With r2SCAN meta-GGA, we obtain for YNbO4 (No. 115) (remark: doubtful: it includes the strain energy of another functional's geometry) an enthalpy of formation of -3.19 eV per atom.
Calculations on Li2TaNbO6 (No. 38) (external pressure of 20 GPa) with DFT (PBEsol) yield a mean atomic volume of 11.3 Å³ per atom.
With GFN1-xTB (tight binding), we obtain for NaMo6Se8 (R-3) (+2.4% biaxial strain in the (0001) plane) a mean density of states in a window of roughly ±0.4 eV centred on EF of 1.014 states/eV per atom, an energy difference ΔE with respect to the unstrained lattice of 8.040 meV per atom and an average in-plane normal stress (+ tensile, − compressive) of 2.156 GPa.
With DFT (PBEsol), we obtain for Ru2Ir5Co5 (P3m1) (+3% biaxial strain in the (10-10) plane) a mean atomic volume of 13.1 Å³ per atom.
With PET-OMat-S (machine-learned potential), we obtain for Hf2Au (I4/mmm) (+3% biaxial strain in the (001) plane) (remark: without LO-TO splitting) a highest optical phonon frequency at Γ of 159 cm⁻¹.
Calculations on CdZnS2 (R3m) (-1.6% uniaxial strain along [0001]) with DFT (PBEsol) yield a mean atomic volume of 21.8 Å³ per atom.
With GFN1-xTB (tight binding), we obtain for open-framework Si (Si24) ((100)-plane biaxial strain: +3%) a mean atomic volume of 24.8 Å³ per atom. Experiment gives unstrained Si (Fd-3m) a volume of 20.02 Å³/atom (diffraction).
Calculations on SnGeSi2O8 (No. 44) (+1% uniaxial strain parallel to [010]) with PET-MAD-S 1.6 (machine-learned potential) yield a mean atomic volume of 9.3 Å³ per atom.
With HSE06 hybrid DFT, we obtain for Pb2FeTaO6 (No. 225) (collinear AFM, moments changing sign from one (001) plane to the next) a largest single-site spin moment (m_max) of 4.080 μ_B. In the lab, Pb2FeTaO6 (alloy, R3m) shows an ordered moment of 3.08 μB (for Fe, 10 K, neutron powder diffraction).
With r2SCAN meta-GGA, we obtain for HfNb2TiSi4 (No. 160) a ρ of 6.274 g/cm³, an avg. NN distance rNN of 2.570 Å, a unit cell dimension a of 3.661 Å, a unit-cell parameter c of 35.88 Å and an average nearest-neighbor distance at the 6-coordinate Nb site of 2.575 Å.
Calculations on MgGeO2 (No. 129) with rVV10 yield a ρ of 3.414 g/cm³, an avg. NN distance rNN of 2.067 Å, a unit cell dimension a of 3.910 Å, a unit-cell parameter c of 8.204 Å and an average nearest-neighbor distance at the 4-coordinate Mg site of 1.962 Å.
With DFT (PBEsol), we obtain for PbSnSSe (No. 25) a longest S bond length in the first coordination shell of 3.253 Å.
Calculations on TiW2NbO8 (No. 47) with PET-OMat-S (machine-learned potential) (remark: doubtful: it relaxed to a cell whose proportions differ from the given one's by over 8%) yield a mean atomic volume of 12.0 Å³ per atom.
With PET-OMat-S (machine-learned potential), we obtain for Co2Ge (Pnma) (-2% biaxial strain in the (010) plane) a mean atomic volume of 11.3 Å³ per atom.
With HSE06@PBE, we obtain for chalcopyrite MgSiSb2 a calculated bandgap energy of 1.41 eV.
Calculations on KLiMn3Se6 (C2) (at 12 GPa) with DFT (PBEsol) yield a net spin moment of 0.08 Bohr magnetons per atom.
With PBE+D3(BJ), we obtain for GaTaAs2I2 (Pm) (at 1 GPa) a unit cell dimension a of 5.997 Å, a unit-cell parameter b of 3.719 Å, a unit-cell parameter c of 6.711 Å, a ρ of 7.267 g/cm³ and an avg. NN distance rNN of 2.656 Å.
Calculations on Mg2Zn5O7 (No. 160) (external pressure of 4 GPa) with r2SCAN meta-GGA yield a unit cell dimension a of 3.198 Å, a unit-cell parameter c of 54.74 Å, a ρ of 5.008 g/cm³, an avg. NN distance rNN of 1.955 Å, a shortest O–neighbor distance in the first coordination shell of 1.945 Å and a longest O bond length in the first coordination shell of 1.964 Å.
With MACE-MPA-0 (machine-learned potential), we obtain for CaPbZr2O6 (No. 38) (external pressure of 8 GPa) a mean atomic volume of 13.6 Å³ per atom.
Calculations on IrPtGeSi (Pm) (+0.5% biaxial strain in the (010) plane) with DFT (PBE) yield a unit cell dimension a of 5.597 Å, a unit-cell parameter b of 3.619 Å, a unit-cell parameter c of 6.204 Å, a ρ of 12.90 g/cm³, an avg. NN distance rNN of 2.456 Å and a shortest Ge–neighbor distance in the first coordination shell of 2.476 Å.
Calculations on Ba3ZrPb2O9 (No. 164) with DFT (PBE) yield a CBM effective mass of 0.22 mₑ.
With r²SCAN+SOC, we obtain for Zr2PtCu (No. 123) (remark: doubtful) a Fermi velocity averaged over the Fermi surface of 3.225 10⁵ m/s.
With DFT (PBEsol), we obtain for Co2RuAl (No. 225) (in the Co2FeAl lattice) a mean density of states in a window of roughly ±0.2 eV centred on EF of 0.874 states/eV per atom, a Fermi velocity averaged over the Fermi surface of 2.382 10⁵ m/s, a spin polarization ratio near the Fermi energy of -32.88 %, a largest single-site spin moment (m_max) of 1.360 μ_B, a directionally averaged bare plasma frequency of 4.378 eV and a bulk resistivity × MFP, directional mean of 8.956 10⁻¹⁶ Ω m².
Calculations on Zn5Se3Te2 (No. 44) (-1% uniaxial strain parallel to [001]) with PBE+D3(BJ) yield a hole eff. mass (directional harmonic avg.) of 0.401 mₑ, an energy difference ΔE with respect to the unstrained lattice of -0.605 meV per atom and a σ (uniaxial, tension positive) of -0.470 GPa.